indium gallium selenide In3GaSe4 (I422), at 0.5 GPa / PET-OMat-S (machine-learned potential) / volume per atom: 27.2 Å³/atom
TiSi2O6 (C2), +1% biaxial strain in the (100) plane / DFT-PBE / volume per atom: 14.8 Å³/atom
Nb7Ni6 intermetallic (R-3m), +3% biaxial strain in the (0001) plane / DFT-PBE / volume per atom: 15.1 Å³/atom
PbSi3Ge4 (P-4m2) / DFT-PBEsol / volume per atom: 23.5 Å³/atom
GeSi5 (I-4m2), -0.75% biaxial strain in the (001) plane / SevenNet-0 (machine-learned potential) / volume per atom: 20.7 Å³/atom
LiBiTi2O6 (R3), +1% biaxial strain in the (0001) plane / DFT-PBEsol / volume per atom: 11.5 Å³/atom
GeSi7 (R3m), -1.6% biaxial strain in the (0001) plane / Tersoff (force field) / volume per atom: 19.9 Å³/atom
BaIn2 intermetallic (P4/nmm) / DFT-PBEsol / volume per atom: 33.2 Å³/atom
RuFeNiAl intermetallic (F-43m) / DFT-PBE / volume per atom: 12.7 Å³/atom
WRu2Al (Fm-3m) / DFT-PBEsol / volume per atom: 14.0 Å³/atom
AgCuGa2Se4 (I-4), +1% biaxial strain in the (001) plane / PET-MAD-S 1.6 (machine-learned potential) / volume per atom: 23.5 Å³/atom
6H-ZnS (P63mc), -1.5% uniaxial strain along [0001] / PET-OMAD-S (machine-learned potential) / volume per atom: 19.1 Å³/atom; vs lab value: unstrained ZnS (4-layer polytype, P63mc): volume = 19.81 Å³/atom (diffraction)
ZrSi5N8 (I-4), -1.5% biaxial strain in the (001) plane / PET-OMAD-S (machine-learned potential) / volume per atom: 10.4 Å³/atom
YSc2N3 (P-3m1), +2% uniaxial strain along [0001] / DFT-r2SCAN / volume per atom: 12.6 Å³/atom
Cu15Al4 intermetallic (P4/mmm), +1.5% biaxial strain in the (001) plane / EAM (force field) / volume per atom: 12.5 Å³/atom
GeSiC2 (P-4m2), -2.25% biaxial strain in the (001) plane / DFT (LDA) / volume per atom: 10.5 Å³/atom
Fe2RuGa (Fm-3m) / SevenNet-l3i5 (machine-learned potential) / volume per atom: 13.1 Å³/atom
barium zirconium titanium oxide Ba2ZrTiO6 (P4/mmm), at 10 GPa / PET-MAD-S 1.6 (machine-learned potential) / volume per atom: 13.1 Å³/atom
InGaN2 (P4/mmm) / MACE-MPA-0 (machine-learned potential) / volume per atom: 11.5 Å³/atom
cadmium mercury sulfide Cd4HgS5 (Imm2), +2% biaxial strain in the (001) plane / r2SCAN+rVV10 / volume per atom: 25.3 Å³/atom
tetragonal CsO2 (I4/mmm), at 2 GPa / DFT (LDA) / volume per atom: 19.5 Å³/atom; vs lab value: CsO2 (I4/mmm) at ambient pressure: volume = 24.55 Å³/atom (diffraction)
HfTaO4 (R-3m), -1% uniaxial strain along [0001] / DFT-PBEsol / volume per atom: 10.4 Å³/atom
indium gallium aluminum arsenide In2Ga2AlAs5 (Imm2), +3.6% biaxial strain in the (001) plane / DFT (LDA) / volume per atom: 25.1 Å³/atom
In2Ga3PAs4 (R3m) / DFT-PBEsol / volume per atom: 24.3 Å³/atom
tin tantalum germanide SnTaGe2 (P3m1) / DFT-PBE / volume per atom: 27.9 Å³/atom
tantalum oxide Ta2O5 (Cmmm) / RPBE / volume per atom: 14.3 Å³/atom; vs lab value: Ta2O5 (Pmmm): volume = 12.73 Å³/atom (diffraction)
Pt3TeSSe4 (Cm), at 2 GPa / rev-vdW-DF2 / volume per atom: 20.4 Å³/atom
Zr6Co7Al16 intermetallic (Fm-3m), +0.5% uniaxial strain along [001] / PET-MAD-S 1.6 (machine-learned potential) / volume per atom: 14.8 Å³/atom
spinel Sc2MnSe4 / DFT-PBE / volume per atom: 24.7 Å³/atom
rhodium boride Rh5B4 (P63/mmc), at 20 GPa / DFT-PBEsol / volume per atom: 10.0 Å³/atom; vs lab value: Rh5B4 (P63/mmc) at ambient pressure: volume = 10.72 Å³/atom (diffraction)
CO2 (Fd-3m) / PET-MAD-S 1.6 (machine-learned potential) / volume per atom: 10.5 Å³/atom; vs lab value: CO2 (Pa-3): volume = 14.82 Å³/atom (150 K, diffraction)
rock-salt ZrN (Fm-3m), +1% uniaxial strain along [001] / DFT-r2SCAN / volume per atom: 12.1 Å³/atom; vs lab value: unstrained ZrN (Fm-3m): volume = 11.99 Å³/atom (diffraction)